First-principles data

[SevenNet-0 (machine-learned potential)] Ta₃Pd [Pm3̄n]: incompressibility = 200 GPa
[CHGNet 0.3.0 (machine-learned potential)] Np [P4/nmm]: incompressibility = 250 GPa; vs measured: Np (Pnma): bulk modulus = 117 GPa (polycrystal, 298 K, ultrasonic pulse overlap)
[PBEsol] Pu₂Pd₂In [P4/mbm] (remark: not the ground state): incompressibility = 95 GPa
[SOGGA] Ni₃AuC [Pm3̄m], same cell size and shape as Ni₃AuO: incompressibility = 222 GPa